Simulation summary

We ran PBE+rVV10L on HfZr3C4 [Pm-3m] and found that its atomic volume is 12.9 Å^3/atom.
We ran optB88-vdW on tetragonal perovskite barium titanium oxide and found that its atomic volume is 13.2 Å^3/atom. Experimentally, it has a volume of 12.86 Å³/atom (diffraction).
We ran PBEsol on germanium oxide [P4₃2₁2] and found that its atomic volume is 14.7 Å^3/atom. In the lab, GeO2 (P42/mnm) shows a volume of 9.20 Å³/atom (diffraction).
When thorium hexaboride [Pm-3m] is calculated with r2SCAN, the atomic volume is 9.9 Å^3/atom. Measurements on ThB6 (Pm-3m) find a volume of 9.94 Å³/atom (diffraction).
We ran WC on C₃Hf₄N [Pm-3m] and found that its atomic volume is 12.1 Å^3/atom.
When CrF2 [P21/c] is calculated with PBE, the atomic volume is 13.6 Å^3/atom. Experimentally, it has a volume of 12.96 Å³/atom (diffraction).
When HfSSe [C2/m] is calculated with PBE+D3(BJ), the atomic volume is 22.9 Å^3/atom.
We ran PBE on body-centered cubic magnesium metal and found that its atomic volume is 22.9 Å^3/atom. When Mg (P63/mmc) is measured, the volume is 23.79 Å³/atom (diffraction).
We ran WC on the aluminum gallium oxide AlGa₃O₆ [Cm] and found that its atomic volume is 10.4 Å^3/atom.
When the molybdenum tungsten sulfide Mo₃WS₁₂ [P4] is calculated with rev-vdW-DF2, the atomic volume is 23.8 Å^3/atom.
We ran SCAN on the barium strontium fluoride BaSrF₄ [P4/mmm] and found that its atomic volume is 17.8 Å^3/atom.
We ran PBE on sodium selenate [Fddd] and found that its atomic volume is 14.6 Å^3/atom. In experiments on it, the volume is 13.94 Å³/atom (diffraction).
When TaNbC2 [C2/m] is calculated with r2SCAN, the atomic volume is 11.2 Å^3/atom.
We ran SevenNet-0 (machine-learned potential) on O₄SiSn [Pmmm] and found that its atomic volume is 10.4 Å^3/atom.
When CN₂Ta₃ [Amm2] is calculated with PBEsol, the atomic volume is 11.5 Å^3/atom.
When HfSeTe [P3m1] is calculated with PBE+D3(BJ), the atomic volume is 26.4 Å^3/atom.
We ran PET-OMAD-S (machine-learned potential) on In₂PSb [R3m] and found that its atomic volume is 29.8 Å^3/atom.
We ran PET-MAD-S 1.6 (machine-learned potential) on clinopyroxene magnesium metagermanate and found that its atomic volume is 10.9 Å^3/atom. In the lab, MgGeO3 (C2/c) shows a volume of 10.88 Å³/atom (293 K, diffraction).
When the cobalt copper germanide CoCuGe₂ [Pmn2₁] is calculated with PBE, the atomic volume is 14.2 Å^3/atom.
When Sc3Ga2N5 [Immm] is calculated with r2SCAN, the atomic volume is 10.6 Å^3/atom.
When GeO₈Si₂Ti [C2] is calculated with PBEsol, the atomic volume is 16.5 Å^3/atom.
When Cd₄S₃Se₂Zn [Cm] is calculated with PET-OMat-S (machine-learned potential), the atomic volume is 26.2 Å^3/atom.
We ran PBEsol on CuSn₄ intermetallic [Ccce] and found that its atomic volume is 23.3 Å^3/atom.
When perovskite NaSbO3 [Pnma] is calculated with SevenNet-0 (machine-learned potential), the atomic volume is 11.8 Å^3/atom. In experiments on it, the volume is 11.21 Å³/atom (diffraction).
We ran GFN1-xTB (tight binding) on AsB₂N [Cm] and found that its atomic volume is 9.3 Å^3/atom.
When the barium zirconium niobium oxide Ba₃Zr₂Nb₂O₁₂ [R-3m] is calculated with SevenNet-l3i5 (machine-learned potential), the atomic volume is 15.1 Å^3/atom.
When AsNbO₁₀Ta₂ [Amm2] is calculated with MACE-MPA-0 (machine-learned potential), the atomic volume is 16.6 Å^3/atom.
We ran PBE on GeHfSi₃Ti₃ [Pm] and found that its atomic volume is 15.8 Å^3/atom.
When Al₂As₂Ga₂InP₃ [Cm] is calculated with MACE-MPA-0 (machine-learned potential), the atomic volume is 22.9 Å^3/atom.
When K2TaNbO6 [P4mm] is calculated with PBE, the atomic volume is 13.2 Å^3/atom.
When lanthanum titanium trioxide [I4/mcm] is calculated with MACE-MPA-0 (machine-learned potential), the atomic volume is 12.5 Å^3/atom. Experimentally, LaTiO3 (Pm-3m) has a volume of 12.05 Å³/atom (diffraction).
We ran PBE on CrB-type YSi [Cmcm] and found that its atomic volume is 21.7 Å^3/atom.